DFT (PBEsol) predicts that Cs₂LiInCl₆ (cesium lithium indium chloride) (P4/mmm) (+0.8% biaxial strain parallel to (001)) has a volume per atom of 28 Å³ per atom. As measured, unstrained Cs2LiInCl6 (R-3m) has a volume of 28.02 Å³/atom (diffraction).
PET-MAD-S 1.6 (machine-learned potential) predicts that SnGeSi₆ (Pm) (uniaxial [010] strain of +0.75%) has a strain energy of 0.412 meV per atom and a uniaxial stress (tension positive) of 0.827 GPa.
MACE-MPA-0 (machine-learned potential) gives ZnAl2O4 spinel (Fd-3m) a lowest zone-centre optic mode frequency (negative when imaginary) of 179.0 cm-1.
DFT (PBEsol) predicts that In₄Si₃O₁₂ (I4̄3d) has a formation enthalpy of -2.0 eV/atom.
PET-OMat-S (machine-learned potential) predicts that Mg₄SeTe₃ (P3m1) (-0.75% biaxial strain parallel to (0001)) has a strain energy of 0.728 meV per atom and a mean biaxial stress (tension positive) of -0.481 GPa.
PET-OMat-S (machine-learned potential) gives LiCo₃Fe₃Ge₄ (lithium cobalt iron germanide) (R3m) a formation enthalpy of -0.2 eV/atom.
GFN1-xTB (tight binding) gives SnSi₃ (tin silicide) (P3̄m1) (under biaxial strain of -1.5% in the (101̄0) plane, other dimensions fixed) a lowest zone-centre optic mode frequency (negative when imaginary) of -26.01 cm-1.
optB86b-vdW gives the Rh-Co-Pt compound RhCo₂Pt₃ (P4/mmm) (uniaxial [100] strain of +1%) a magnetization M of 0.8 μB per atom.
DFT (PBE) predicts that C15 ZrFe₂ has a formation enthalpy of -0.3 eV/atom. As measured, it has a formation enthalpy of -75 kJ/mol.
DFT (r2SCAN) gives cubic SrVO₃ (Pm3̄m) (remark: doubtful) a max. atomic spin moment ms of 1.007 μ_B.
PET-OMat-S (machine-learned potential) gives the Ni-Ag-Cu compound NiAgCu₂ (P3̄m1) a G_Hill of 46.24 GPa, a Young's modulus E in the Hill approximation of 124.6 GPa, an elastic constant C11 of 211.1 GPa, an elastic constant C12 of 117.2 GPa, an elastic constant C13 of 88.17 GPa and an elastic constant C33 of 217.7 GPa.
RPBE predicts that MgCd2SeTe2 (Cm) has a formation enthalpy of -0.7 eV/atom.
HSE06@PBE predicts that W₂SeTe₃ (P3m1) has a calculated energy gap of 1.2 eV.
GFN1-xTB (tight binding) gives Al4P2AsSb (Pmm2) (at 4 GPa) a lowest zone-centre optic mode frequency (negative when imaginary) of -33.03 cm-1.
DFT (PBEsol) predicts that In3GaTe4 (I-42m) has a formation enthalpy of -0.3 eV/atom.
DFT (PBEsol) gives Sr₂SbNbTe₆ (P3̄m1) a volume per atom of 34 Å³ per atom.